CaMgTe₂ [R-3m] was studied in HSE06, where its computed minimum vertical gap between the valence and conduction bands equals 3.24 eV. ScGaO₃ [C2/m] was studied in HSE06, where its computed minimum vertical gap between the valence and conduction bands equals 5.33 eV. Within r²SCAN, PrAcO₂Te [P4/nmm] (remark: 4f levels left out) is found to have a computed minimum vertical gap between the valence and conduction bands of 2.56 eV. Within HSE06, LuSI [Pmmn] is found to have a computed minimum vertical gap between the valence and conduction bands of 3.56 eV. Within HSE06, CaCu2SiSe4 [I222] is found to have a computed minimum vertical gap between the valence and conduction bands of 0.99 eV. Within HSE06, Rb₂SbSiF₉ [R3m] is found to have a computed minimum vertical gap between the valence and conduction bands of 7.07 eV. γ-MnO₂ [C2/m] was studied in HSE06, where its computed minimum vertical gap between the valence and conduction bands equals 2.63 eV and its ρ equals 5.03 g/cm^3. Measurements on MnO2 (nsutite (γ-MnO2)) find a density of 4.86 g/cm³ (calculated from cell; natural, about 6-7% Mn2+ with OH, X-ray). Measurements on MnO2 (β, P42/mnm) find a band gap of 0.26 eV. RbLa₂CuTe₄ [Cmcm] was studied in HSE06, where its computed minimum vertical gap between the valence and conduction bands equals 1.49 eV. Within HSE06, LaInI₄ [C2/m] is found to have a computed minimum vertical gap between the valence and conduction bands of 2.21 eV. SrHgS2 [R-3m] was studied in HSE06, where its computed minimum vertical gap between the valence and conduction bands equals 3.84 eV. Within HSE06, BeS [P4₂/mnm] is found to have a computed minimum vertical gap between the valence and conduction bands of 4.94 eV, a ρ of 2.28 g/cm^3 and a ΔE vs. competing phases of 58 meV/atom. Experiment gives BeS (cubic, F-43m) a density of 2.36 g/cm³ (298 K). Within HSE06, CdZnTe₂ [P-4m2] is found to have a computed minimum vertical gap between the valence and conduction bands of 1.82 eV. GeAs [R3m] was studied in HSE06, where its computed minimum vertical gap between the valence and conduction bands equals 0.91 eV. In experiments on GeAs (monoclinic layered, C2/m), the band gap is 0.8 eV (single crystal, 77 K, scanning tunnelling spectroscopy). Within HSE06, Cs₂SeF₆ [Fm-3m] is found to have a computed minimum vertical gap between the valence and conduction bands of 5.81 eV. NaBaNiH₃ [P6₃/mmc] was studied in HSE06, where its computed minimum vertical gap between the valence and conduction bands equals 2.40 eV. rhombohedral CsPbF₃ was studied in HSE06, where its computed minimum vertical gap between the valence and conduction bands equals 4.77 eV, its computed fundamental gap including spin–orbit effects equals 3.75 eV, its ρ equals 5.78 g/cm^3 and its ΔE vs. competing phases equals -15 meV/atom. Experiment gives CsPbF3 (Pm-3m) a density of 6 g/cm³. Within HSE06, TlGaS₂ [I-4m2] is found to have a computed minimum vertical gap between the valence and conduction bands of 2.41 eV and a ρ of 5.97 g/cm^3. Experimentally, TlGaS2 (C2/c) has a density of 5.72 g/cm³ (single crystal, 293 K). Experimentally, TlGaS2 (monoclinic, C2/c) has a smallest direct gap of 2.62 eV (single crystal, low temperature, exciton peak plus estimated exciton binding energy, exciton absorption). Na2SiS3 [Cmc21] was studied in HSE06, where its computed minimum vertical gap between the valence and conduction bands equals 4.29 eV. InSi₂SCl [P3m1] was studied in HSE06, where its computed minimum vertical gap between the valence and conduction bands equals 2.22 eV. ZnCN₂ [Cmc2₁] was studied in HSE06, where its computed minimum vertical gap between the valence and conduction bands equals 5.07 eV. Within r²SCAN, CrVO4-type InPO₄ is found to have a computed minimum vertical gap between the valence and conduction bands of 3.56 eV. Within HSE06, SbOCl [P21/c] is found to have a computed minimum vertical gap between the valence and conduction bands of 3.61 eV. LiInGeTe₄ [Pc] was studied in HSE06, where its computed minimum vertical gap between the valence and conduction bands equals 1.67 eV. Within HSE06, MgAgAs [F-43m] is found to have a computed minimum vertical gap between the valence and conduction bands of 0.17 eV. RhSbAs [P21/c] was studied in HSE06, where its computed minimum vertical gap between the valence and conduction bands equals 0.75 eV. When RhSbAs (P21/c) is measured, the band gap is 0.4 eV (ceramic, 300 to 500 K, thermal gap, approximate, resistivity vs temperature). RbAgCrO₄ [Cmcm] was studied in HSE06, where its computed minimum vertical gap between the valence and conduction bands equals 2.80 eV. Cs2S2O6 [P63mc] was studied in HSE06, where its computed minimum vertical gap between the valence and conduction bands equals 6.96 eV. ZrWMoO₈ [P3m1] was studied in HSE06, where its computed minimum vertical gap between the valence and conduction bands equals 4.80 eV. Within HSE06, KSc₂F₇ [Cmmm] is found to have a computed minimum vertical gap between the valence and conduction bands of 8.31 eV, a ρ of 3.08 g/cm^3 and a ΔE vs. competing phases of 4 meV/atom. NaBiTi₂O₆ [R3] was studied in r²SCANh, where its computed minimum vertical gap between the valence and conduction bands equals 4.05 eV, its computed fundamental gap including spin–orbit effects equals 3.70 eV and its ρ equals 6.04 g/cm^3. As measured, Bi0.5Na0.5TiO3 (rhombohedral perovskite, R3c) has a band gap of 3.07 eV (powder, UV-vis absorption) and a band gap of 3.3 eV. As measured, Na0.5Bi0.5TiO3 (alloy, rhombohedral perovskite, R3c) has a density of 6.01 g/cm³ (ceramic, X-ray density, powder XRD Rietveld). In₂ZrBr₆ [P4/mnc] was studied in HSE06, where its computed minimum vertical gap between the valence and conduction bands equals 2.92 eV. CaMgBr4 [P2/m] was studied in HSE06, where its computed minimum vertical gap between the valence and conduction bands equals 5.23 eV.